First-principles data

Task: estimate the PET-MAD-S 1.6 (machine-learned potential) result for Ga$_4$N$_3$P [#156].
Answer: volume 13.3 Å³ per atom

Q: What does AFQMC give for cubic BaF2 [Fm-3m] (started as fluorite)?
A: The volume is 19.7 Å³ per atom.
In experiments on BaF2 (Fm-3m), the volume is 19.86 Å³/atom (diffraction).